First-principles data

With PBEsol, we obtain for cubic AgAlMnPt in F-43m, #216 a volume of 14.9 A^3/atom. Calculations on B1 CV (+1.6% biaxial strain parallel to (001), zero out-of-plane strain) with PET-MAD-S 1.6 (machine-learned potential) yield a lowest optical phonon frequency at Γ (imaginary shown as negative) of 451.6 1/cm. Calculations on monoclinic Ge3PtRu3Si in Pm, #6 with r2SCAN yield a DOS within ~0.2 eV of EF of 0.441 states/eV per atom. With rev-vdW-DF2, we obtain for TiPtSe4 in P-3m1 a crystal density of 7.187 g/cm3, a mean NN distance of 2.549 angstrom, a unit cell dimension a of 3.659 angstrom, a unit cell dimension c of 11.14 angstrom and a mean bond length between the Ti site and its 6 nearest neighbours of 2.587 angstrom. Calculations on trigonal Cu6Se5Te in P3m1, #156 (biaxially strained by +2% in the (0001) plane) with PW91 (remark: doubtful: the k-mesh, or the interpolation on it, may be too coarse) yield a DOS within ~0.4 eV of EF of 0.384 states/eV per atom. With PET-MAD-S 1.6 (machine-learned potential), we obtain for rhombohedral GeMgN2 in R3m, #160 a bulk modulus of 137 GPa. Calculations on orthorhombic O6Pb2TiZr in Pmm2, #25 with LDA yield a volume of 13.2 A^3/atom. Calculations on monoclinic NiPdSi2 in P2_1, #4 with PET-OMat-S (machine-learned potential) yield a ΔEf of -0.34 eV/atom. With PBE+D3(BJ), we obtain for VSeTe in P-6m2 (P-6m2 order with 5% unlike pairs) a DOS within ~0.4 eV of EF of 0.562 states/eV per atom, a spin polarisation in the vicinity of the Fermi level of -22.24 %, a largest local magnetic moment (spin contribution) of 0.918 Bohr magnetons and a relative energy taking the P-6m2 atomic ordering with 30% unlike-species pairs as zero of -7.130 meV/atom. With PBE+D3, we obtain for trigonal Al3AsSb2 in P3m1, #156 (-3% biaxial strain parallel to (10-10), zero out-of-plane strain) an effective mass of electrons of 0.13 m₀. Calculations on VReTe4 in P-6m2 (at 0.5 GPa) with r2SCAN yield a DOS within ~0.2 eV of EF of 0.429 states/eV per atom, a spin polarisation in the vicinity of the Fermi level of 79.36 % and a largest local magnetic moment (spin contribution) of 1.465 Bohr magnetons. With rVV10, we obtain for OsIrSe4 in P2/m a volume of 21.2 A^3/atom. With PBE+D3(BJ), we obtain for TaW2ReSe8 in Pmm2 (+0.8% uniaxial strain along [001]) a volume of 19.9 A^3/atom. Calculations on cubic Na2NbO6Ta in Fm-3m, #225 (uniaxial strain ∥ [110]: +1%) with r2SCAN (remark: doubtful) yield an orientationally averaged effective hole mass (harmonic average) of 1.591 m₀. Calculations on osbornite (NTi) with PBEsol yield a volume of 9.3 A^3/atom. In the lab, it shows a volume of 9.49 Å³/atom (diffraction). With PBE+D3(BJ), we obtain for a two-dimensional structure of BrIn2P (under an in-plane biaxial strain of +2.4%) (remark: doubtful: the k-points may have missed a band edge, or a crossing of bands) an ionization potential (IP) of 5.74 eV.